{"formula": "Au3Ca2Pd2", "sg": "C2/m", "case": "(001) face, 19.2 Å thick layer", "xc": "HSE06", "work function φ [eV]": 4.18}
{"formula": "Co2RhSc3", "sg": "P4/mmm", "case": "(101) face, 5.9 Å thick layer", "xc": "r2SCAN", "remark": "doubtful", "work function φ [eV]": 3.45}
{"formula": "Al4CuNi2Pt", "sg": "Pmmm", "case": "Mn-for-Ni substitution (site 2 of 2), 1 of 8 replaced", "xc": "HSE06", "electronic density of states near the Fermi level (within about 0.4 eV) [states/eV per atom]": 0.236}
{"formula": "B2 AlCo", "sg": "Pm-3m", "xc": "PBEsol", "Hill-averaged Poisson ratio": 0.236, "longitudinal sound speed in the polycrystalline material [km s⁻¹]": 7.538, "polycrystalline shear wave velocity [km s⁻¹]": 4.433, "θ_D from elastic constants [K]": 652.9, "observed": "Debye temperature 630 K (calorimetric, adiabatic low-temperature calorimetry)"}
{"formula": "Pt3S2Se3Te", "sg": "Cm", "xc": "r²SCAN+D3(BJ)", "formation enthalpy [eV atom⁻¹]": -0.44}
{"formula": "Zr4SnC2Se", "sg": "P-6m2", "xc": "r2SCAN", "electronic density of states near the Fermi level (within about 0.2 eV) [states/eV per atom]": 0.364}
{"formula": "La2NiRu3", "sg": "R-3m", "xc": "PBEsol+DMFT", "calculated bandgap [eV]": 0.00}
{"formula": "SrW6S8", "sg": "R-3", "xc": "r2SCAN", "formation enthalpy [eV atom⁻¹]": -0.83}